Task: estimate the PBEsol result for defect chalcopyrite CdAl2S4 (I-4) (remark: without LO-TO splitting).
Answer: highest zone-center phonon frequency 445 cm⁻¹
In experiments on it, the highest zone-centre phonon is 449 cm⁻¹ (single crystal, Raman scattering).

Task: estimate the r2SCAN result for Cd2SSe (P-4m2) (P-4m2 order with 33% unlike pairs).
Answer: density 5.139 g/cm³ and mean distance to the nearest neighbour 2.592 Å

Task: estimate the HSE06@PBE result for TaAlO4 (P-4m2) (at 4.5 GPa).
Answer: calculated band gap 5.09 eV

Q: What does PET-OMat-S (machine-learned potential) give for CdHgMn2 (Fm-3m) (-1.2% uniaxial strain along [111])?
A: The volume is 18.1 Å³ per atom.

Q: What does PBE give for Pb2ZrTiO6 (P4/mmm) (at 7.5 GPa)?
A: The volume is 13.0 Å³ per atom.

Q: What does MACE-MPA-0 (machine-learned potential) give for Y2MgTe4 (P-6m2) (-1% biaxial strain in the (0001) plane)?
A: The energy relative to the unstrained cell is 1.529 meV/atom and the mean in-plane stress, positive in tension is -0.602 GPa.

Task: estimate the PET-MAD-S 1.6 (machine-learned potential) result for AlIn2As2Sb (P3m1) (at 1 GPa) (remark: without LO-TO splitting).
Answer: highest zone-center phonon frequency 327 cm⁻¹

Task: estimate the Tersoff (force field) result for ZB GaAs (-2.4% biaxial strain in the (001) plane, other dimensions held) (remark: without LO-TO splitting).
Answer: highest zone-center phonon frequency 375 cm⁻¹
Experiment gives unstrained GaAs (F-43m) a highest zone-centre phonon of 269 cm⁻¹ (far-infrared ellipsometry).

Task: estimate the SevenNet-l3i5 (machine-learned potential) result for Zr4GeO10 (R-3m).
Answer: lowest optical phonon at the zone centre (negative if imaginary) -183.4 cm⁻¹

Task: estimate the PBEsol result for HgZn5S3Te3 (P3m1) (remark: doubtful: the gap is so narrow that the bands may be crossed or inverted).
Answer: calculated band gap 0.02 eV

Q: What does LDA give for a sheet of Bi3Sb3SeS2Te6 (+0.8% biaxial strain in its plane)?
A: The energy relative to the unstrained cell is 0.921 meV/atom and the mean in-plane stress, positive in tension is 0.633 N/m.

Task: estimate the PBE+D3(BJ) result for Al2Ga2InAs5 (I-4m2).
Answer: hole mass (harmonic mean over directions) 0.124 m_e

Q: What does PET-OMat-S (machine-learned potential) give for an atomically thin sheet of Bi2Br3I3 (+1.2% uniaxial strain in its plane, at right angles to a shortest lattice vector)?
A: The energy relative to the unstrained cell is 0.277 meV/atom and the uniaxial stress, positive in tension is 0.113 N/m.

Q: What does PBE give for InScSi2O7 (C2) (+2% biaxial strain in the (010) plane) (remark: doubtful)?
A: The hole mass (harmonic mean over directions) is 2.409 m_e.

Task: estimate the PBE result for HfSiO4 (C2221).
Answer: volume 21.4 Å³ per atom
When HfSiO4 (I41/amd) is measured, the volume is 10.73 Å³/atom (diffraction).

Q: What does WC give for VW (Pm-3m) (remark: doubtful: it includes the strain energy of another functional's geometry)?
A: The energy relative to the Cmmm structure is -18.24 meV/atom.